[r²SCAN] Y₂AgGa₃ (#156): compression modulus = 80 GPa
[the Hubbard-I limit (on PBEsol, with multiplets scaled to measurement)] YbNiSn (#62): valence state of the f-block ion (Hubbard-I limit) = 3, energy to transfer an electron from the valence band to the f shell (Hubbard-I) = 0.3 eV
[GGA-PBE] Pb3GeO5 (P21): volume = 18.4 Å3/atom; vs measured: volume = 16.69 Å³/atom (diffraction)
[r2SCAN+U] FeIrF₆ (#148): net spin moment = 0.62 μB per atom
[r²SCAN] SrCoF₆ (#148): maximum local magnetic moment = 0.82 Bohr magnetons, net magnetization = 0.11 T, energy by which FM order is favored over the best competing order = 0.0 meV per magnetic atom
[r²SCAN] B2 ZrRu: compression modulus = 193 GPa
[r2SCAN+D4] As2O3 (Pc): formation energy = -1.29 eV/atom; vs measured: As2O3 (phase not stated): formation enthalpy = -156.4 kcal/mol (298 K)
[r²SCAN] Fe₂Sn₃S₆ (#157): volume = 24.0 Å3/atom